Crystal & Space group & Case & Theory & Remark & Result & experimental value \\
\hline
monoclinic AgF2 (argentic fluoride) & P21/c & nanosheet, 2 monolayers & PBE+D3(BJ) & - & density of states within about 0.2 eV of the Fermi energy 0.630 states/eV per atom & - \\
(0 1 0) orthorhombic CoCuSi2 surface & Pmc21 & 11.5 Å thick & LDA & - & density of states within about 0.2 eV of the Fermi energy 0.502 states/eV per atom & - \\
trigonal CoCuSn2 & P-3m1 & - & PBE & - & density of states within about 0.2 eV of the Fermi energy 0.635 states/eV per atom & - \\
(1 0 0) tetragonal SrPd2As2 surface & I4/mmm & 6.5 Å thick & r2SCAN & doubtful & density of states within about 0.2 eV of the Fermi energy 0.436 states/eV per atom & - \\
HfN & P63/mmc & (10-10) surface, 8.1 Å film & LDA & - & density of states within about 0.2 eV of the Fermi energy 0.330 states/eV per atom & - \\
cubic NaPb3 & Pm-3m & - & PBE & - & density of states within about 0.2 eV of the Fermi energy 0.503 states/eV per atom & - \\
fluorite-type nickel disilicide & - & - & PBEsol & - & density of states within about 0.2 eV of the Fermi energy 0.305 states/eV per atom; average Fermi velocity 6.878 10⁵ m/s & - \\
(0 0 1) rock-salt gadolinium(III) nitride surface & - & 9.8 Å thick & PBEsol & - & density of states within about 0.2 eV of the Fermi energy 0.023 states/eV per atom; DOS spin polarization near E_F 55.13 %; largest single-site spin moment (m_max) 6.805 Bohr magnetons & - \\
(1 0 0) rutile-type tungsten(IV) oxide surface & - & 10.0 Å thick & WC & - & density of states within about 0.2 eV of the Fermi energy 0.324 states/eV per atom & - \\
rhombohedral ordered HgS0.5Te0.5 & R3m & - & AM05 & - & density of states within about 0.2 eV of the Fermi energy 0.046 states/eV per atom & - \\
HfTa2C3 & Immm & (001) surface, 9.6 Å film & PBE & - & density of states within about 0.2 eV of the Fermi energy 0.362 states/eV per atom & - \\
hexagonal NbSe2 (niobium(IV) selenide) & P63/mmc & nanosheet, 3 monolayers & r2SCAN & - & density of states within about 0.2 eV of the Fermi energy 0.828 states/eV per atom & - \\
(1 0 0) tetragonal Fe2CoNi surface & I-4m2 & 7.0 Å thick & PBE & - & density of states within about 0.2 eV of the Fermi energy 1.055 states/eV per atom; DOS spin polarization near E_F -67.24 %; largest single-site spin moment (m_max) 2.953 Bohr magnetons & - \\
CoSi2 (cobalt disilicide) & - & (110)-cut slab, ~8 Å thick & BLYP & - & density of states within about 0.2 eV of the Fermi energy 0.657 states/eV per atom & - \\
monoclinic ordered W0.5Mo0.5Te2 & Pm & nanosheet, layer count 1 & PBE & - & density of states within about 0.2 eV of the Fermi energy 0.195 states/eV per atom & - \\
ReCoB & - & (100)-cut slab, thickness ≈ 8 Å, Au substituted for the outermost Co & LDA & - & density of states within about 0.2 eV of the Fermi energy 0.672 states/eV per atom & - \\
Ti3NbN4 & I4/mmm & - & PBE & - & density of states within about 0.2 eV of the Fermi energy 0.447 states/eV per atom & - \\
orthorhombic PtNiSi2 & Pmn21 & - & r2SCAN & - & density of states within about 0.2 eV of the Fermi energy 0.272 states/eV per atom & - \\
tetragonal LaMn2Ge2 & I4/mmm & - & PBEsol & - & density of states within about 0.2 eV of the Fermi energy 0.639 states/eV per atom; DOS spin polarization near E_F -18.85 %; largest single-site spin moment (m_max) 1.964 Bohr magnetons & ordered moment 3 μB (for Mn, 2 K, neutron diffraction) \\
(0 0 1) orthorhombic CrGeTe2 surface & Pnnm & 4.1 Å thick & PBE & - & density of states within about 0.2 eV of the Fermi energy 0.254 states/eV per atom; DOS spin polarization near E_F 99.63 %; largest single-site spin moment (m_max) 3.422 Bohr magnetons & - \\
monoclinic Ru2Cu3Al5 & C2/m & - & PBEsol & - & density of states within about 0.2 eV of the Fermi energy 0.379 states/eV per atom & - \\
MnP-type NiSi & Pnma & (001) surface, 5.5 Å film & revPBE & - & density of states within about 0.2 eV of the Fermi energy 0.574 states/eV per atom & - \\
(0 1 0) orthorhombic IrGe surface & Pnma & 7.1 Å thick & LDA & - & density of states within about 0.2 eV of the Fermi energy 0.515 states/eV per atom & - \\
(1 1 0) B2 iron rhodium surface & - & 10.5 Å thick & r2SCAN & - & density of states within about 0.2 eV of the Fermi energy 0.570 states/eV per atom; DOS spin polarization near E_F -69.87 %; largest single-site spin moment (m_max) 3.405 Bohr magnetons & - \\
tetragonal YNi2B2C (yttrium nickel borocarbide) & I4/mmm & (1 0 0) surface plane, 3.5 Å thick & PBE+rVV10L & - & density of states within about 0.2 eV of the Fermi energy 0.553 states/eV per atom & - \\
W (wolfram) & - & (1 1 0) surface plane, 6.7 Å thick & PBEsol & - & density of states within about 0.2 eV of the Fermi energy 0.892 states/eV per atom & - \\
(1 1 0) orthorhombic CuZnO2 surface & Pmma & 6.0 Å thick & PBEsol & - & density of states within about 0.2 eV of the Fermi energy 0.454 states/eV per atom & - \\
trigonal Sn3Bi2 & P-3m1 & - & PBE & doubtful & density of states within about 0.2 eV of the Fermi energy 0.448 states/eV per atom & - \\
B1 scandium(III) nitride & - & - & PBE & - & density of states within about 0.2 eV of the Fermi energy 0.023 states/eV per atom & - \\
TiTaNbC3 & I4mm & (110) surface, 6.7 Å film & PBE & - & density of states within about 0.2 eV of the Fermi energy 0.246 states/eV per atom & - \\
HfTaNb2N4 & P3m1 & (11-20) surface, 6.0 Å film & PBE & - & density of states within about 0.2 eV of the Fermi energy 0.599 states/eV per atom & - \\
(0001) hexagonal Mg3Au surface & P63/mmc & 12.7 Å thick & revPBE+D3(BJ) & doubtful & density of states within about 0.2 eV of the Fermi energy 0.315 states/eV per atom & - \\